formula, symmetry, case, lab value, method, remark, top zone-centre optical mode [cm-1]
AgMgBaN, #216, -, -, PBEsol, without LO-TO splitting, 166
BiSbTe3, -, two-dimensional crystal, -, MACE-MPA-0 (machine-learned potential), without LO-TO splitting, 174
NiAs-type CoS, #194, -, -, PET-OMat-S (machine-learned potential), without LO-TO splitting, 333
ordered AlP0.5Sb0.5, #160, (0001) plane strained biaxially by -1%, -, PBEsol, without LO-TO splitting, 417
CdSiMoO6, #149, [1-100] axis strained uniaxially by +2.4%, -, PBEsol, without LO-TO splitting, 776
Al2LuYO6, #164, -, -, PBEsol, without LO-TO splitting, 842
alpha-NiS, P63/mmc, "+2% biaxial strain in the (0001) plane, other dimensions held", unstrained NiS (R3m): highest zone-centre phonon = 370 cm⁻¹ (Raman), PBEsol, without LO-TO splitting, 272
ZrN, #194, (11-20) plane strained biaxially by -1%, -, r2SCAN, without LO-TO splitting, 644
wurtzite AlN, P63mc, +3.38% shear strain between [1-100] and [0001], "AlN (F-43m): highest zone-centre phonon = 646 cm⁻¹ (film, infrared spectroscopic ellipsometry)", PBEsol, without LO-TO splitting, 716
PbSnSe2, #166, (10-10) plane strained biaxially by -2.4%, -, PBEsol, without LO-TO splitting, 147
Ba2OCl2, #72, -, -, LDA, without LO-TO splitting, 435
AlGaBN3, #8, -, -, MACE-MPA-0+D3(BJ) (machine-learned potential), without LO-TO splitting, 1079
MoTe2, -, "two-dimensional crystal, +1% in-plane biaxial strain", -, Stillinger-Weber (force field), without LO-TO splitting, 332
ordered Sb0.5As2.5Ga2, #8, -, -, MACE-MPA-0 (machine-learned potential), without LO-TO splitting, 250
ordered Mo0.5W0.5O3, #123, (001) plane strained biaxially by +0.5%, -, r2SCAN, without LO-TO splitting, 986
ordered Si0.375Ge0.625, #25, (100) plane strained biaxially by -0.75%, -, PET-OMat-S (machine-learned potential), without LO-TO splitting, 458
HfTa2, Fd-3m, -, -, revPBE, without LO-TO splitting, 222
3R-WS2, -, under an applied pressure of 4.5 GPa, "WS2 (P63/mmc): highest zone-centre phonon = 438 cm⁻¹ (at 300 K, by infrared reflectance, on a pressed pellet)", PBE+D3(BJ), without LO-TO splitting, 441
Cu2SeTe, P-6m2, -, -, LDA, without LO-TO splitting, 198
CdZn3Te4, P3m1, +1.2% biaxial strain in the (0001) plane, -, PBEsol, without LO-TO splitting, 190
NbSSe, -, two-dimensional crystal, -, PBE, without LO-TO splitting, 356
Ga2AlAs2Sb, P3m1, -, -, PET-MAD-S 1.6 (machine-learned potential), without LO-TO splitting, 363
NiSi2, #123, -, -, PBEsol, without LO-TO splitting, 476
TaW, Cmmm, -3% uniaxial strain along [100], -, PBEsol, without LO-TO splitting, 206
ordered Si0.5Ge0.5, #119, [110] axis strained uniaxially by +2%, "Si0.5Ge0.5 (diamond-type random alloy, Fd-3m): highest zone-centre phonon = 490 cm⁻¹ (film, 300 K, Raman scattering)", r2SCAN, without LO-TO splitting, 473
Os, P63/mmc, +1.5% biaxial strain in the (0001) plane, -, r2SCAN, without LO-TO splitting, 222
GaIn4As3Sb2, #8, -, -, PET-OMAD-S+D3(BJ) (machine-learned potential), without LO-TO splitting, 247
rock-salt YN, Fm-3m, -, -, SevenNet-l3i5 (machine-learned potential), without LO-TO splitting, 229
AlGaInAs3, #156, -, -, GFN1-xTB (tight binding), without LO-TO splitting, 341
low cristobalite (SiO2), -, "+1.5% shear, axes [110] and [001]", "unstrained SiO2 (P41212): highest zone-centre phonon = 1196 cm⁻¹ (powder, infrared spectroscopy)", non-SCC DFTB (tight binding), without LO-TO splitting, 1180
Al2Ga2SiO8, #12, -, -, PBEsol, without LO-TO splitting, 900
Sn2CGe, #115, under an applied pressure of 6 GPa, -, r2SCAN, without LO-TO splitting, 515